Simulation summary

* Li₂SrTa₂S₇ (space group I4/mmm, #139): GGA-PBEsol (remark: doubtful: it includes the strain energy of another functional's geometry) E_f -1.1 eV/atom
* RbYOSe (space group Pmm2, #25): HSEsol calculated bandgap energy 1.6 eV
* Sc₅GaN₆ (space group P4/mmm, #123): r²SCAN average volume per atom 11 Å³ per atom
* KNO₃ (space group R3m, #160), +1% strain applied along the [11̄00] axis: LDA (remark: doubtful: it relaxed to a cell whose proportions differ from the given one's by over 8%) strain energy per atom 0.160 meV/atom, uniaxial stress σ (positive in tension) 0.354 GPa
* HfSSe (space group P3m1), +3% shear strain between [1-100] and [11-20]: PBE+D3(BJ) lowest Γ-point phonon frequency excluding acoustic modes (imaginary reported as negative) 108.8 cm^-1
* IrNiGe₂ (space group Pmn2₁, #31), under biaxial strain of +0.5% in the (001) plane: GGA-PBE calculated bandgap energy 0.0 eV
* HgZn₂S₃ (space group P3m1, #156), under biaxial strain of +0.5% in the (0001) plane: Stillinger-Weber (force field) strain energy per atom 0.450 meV/atom, average in-plane stress (tensile positive) 0.671 GPa
* In₄GaAlAs₆ (space group P3m1, #156), under biaxial strain of +2.4% in the (0001) plane: LDA average volume per atom 27 Å³ per atom
* Cs2PbSnI6 (space group Pmc21), -0.75% biaxial strain in the (001) plane: LDA a-axis lattice constant 4.619 Å, b 17.11 Å, unit cell dimension c 10.26 Å, mass per unit volume 5.545 g/cc, mean nearest-neighbour distance 3.225 Å, shortest Pb–neighbor distance in the first coordination shell 3.048 Å
* Hf3ZrN4 (space group Imm2), +2% uniaxial strain along [010]: LDA (VWN) density of electronic states g(E) within roughly 0.2 eV on either side of the Fermi level 0.275 states/eV per atom
* CaCl₂ (space group R3̄m, #166): vdW-DF-C09 average volume per atom 26 Å³ per atom [experiment: CaCl2 (Pnnm): volume = 28.09 Å³/atom (diffraction)]
* MgInAlO4 (space group R3m): GGA-PBEsol C13 113.9 GPa, C33 264.9 GPa, C44 69.46 GPa, polycrystalline Poisson's ratio ν (Hill average) 0.322, longitudinal sound velocity vl (polycrystalline) 7.229 km s⁻¹, vt (polycrystal) 3.703 km s⁻¹
* In₂Mn₂N₃Cl₃ (space group P6̄m2, #187), at the lattice parameters of Y₂Mn₂N₃Cl₃: GGA-PBE mean nearest-neighbour distance 2.274 Å, average of the 3 shortest interatomic distances from the In site 2.298 Å
* ordered Ga₀.₅Al₀.₅P (space group R3m, #160), at p = 3 GPa: GGA-PBEsol volume change -3.207 %
* LiCuIBr (space group P3m1): PET-MAD-S 1.6 (machine-learned potential) C44 4.08 GPa
* ordered Ba₀.₅Sr₀.₅As₂O₆ (space group P2/m, #10): GGA-PBEsol mass per unit volume 5.020 g/cc, mean nearest-neighbour distance 1.938 Å, a-axis lattice constant 4.923 Å, b 8.530 Å, unit cell dimension c 5.645 Å, β angle of the conventional unit cell 90.09 °